DFT results

r²SCAN+rVV10 run on Ga₂GeTe (I-42d, No. 122) finished: enthalpy of formation = -0.2 eV/atom
r²SCAN+rVV10 run on thortveitite-type indium disilicate finished: enthalpy of formation = -2.6 eV/atom
HSE06 run on pyrochlore yttrium hafnate (Fd-3m, No. 227) finished: enthalpy of formation = -3.7 eV/atom
r²SCAN run on AlGeO₃ (P-31m, No. 162) finished: enthalpy of formation = -2.5 eV/atom
r²SCAN run on V₇W (R-3m, No. 166) finished: enthalpy of formation = 0.0 eV/atom
r²SCAN run on CrB-type LaGa finished: enthalpy of formation = -0.7 eV/atom
r²SCANh run on In2BiP (I-42d) finished: enthalpy of formation = -0.2 eV/atom
r²SCAN run on perovskite LaErO₃ finished: enthalpy of formation = -3.8 eV/atom
r²SCAN run on Y₂SiSe (I4₁/amd, No. 141) finished: enthalpy of formation = -1.5 eV/atom
r²SCAN run on Li₆Mg₃Tl (P2₁/m, No. 11) finished: enthalpy of formation = -0.1 eV/atom
vdW-DF-cx run on α-antimony telluride finished: enthalpy of formation = -0.1 eV/atom; vs measured: formation enthalpy = -56.5 kJ/mol (rhombohedral, 298 K)
HSE06 run on YInS₃ (Pnma, No. 62) finished: enthalpy of formation = -1.4 eV/atom
r²SCAN+rVV10 run on CaTe3O8 (P42/m) finished: enthalpy of formation = -1.6 eV/atom
r²SCAN run on Ti₂Nb₈Mo (C2/m, No. 12) finished: enthalpy of formation = 0.0 eV/atom
r²SCAN run on HfNbInC (P63mc) finished: enthalpy of formation = -0.7 eV/atom
r²SCAN+U run on NiV2O6 (C2/c) finished: enthalpy of formation = -2.1 eV/atom
r²SCAN+D4 run on TiS₅ (Cmcm, No. 63) finished: enthalpy of formation = -0.7 eV/atom
r²SCAN run on ScTi (P-6m2, No. 187) finished: enthalpy of formation = 0.1 eV/atom
r²SCAN run on MgPt₇ (Fm-3m, No. 225) finished: enthalpy of formation = -0.3 eV/atom; vs measured: formation enthalpy = -211.2 kJ/mol, or -0.2736 eV/atom (powder, 298 K, solution calorimetry in liquid tin)
r²SCAN run on VAu₅ (C2/m, No. 12) finished: enthalpy of formation = 0.0 eV/atom
r²SCAN run on TiAuAl (P6₃/mmc, No. 194) finished: enthalpy of formation = -0.6 eV/atom
r²SCAN run on Ba₃Ru₂O₉ (R-3m, No. 166) finished: enthalpy of formation = -2.0 eV/atom
HSEsol run on Sr₂MgSb₂ (Cmc2₁, No. 36) finished: enthalpy of formation = -1.1 eV/atom
HSE06 run on Ba₂Sr₂CaTi₅O₁₅ (Pm, No. 6) finished: enthalpy of formation = -3.2 eV/atom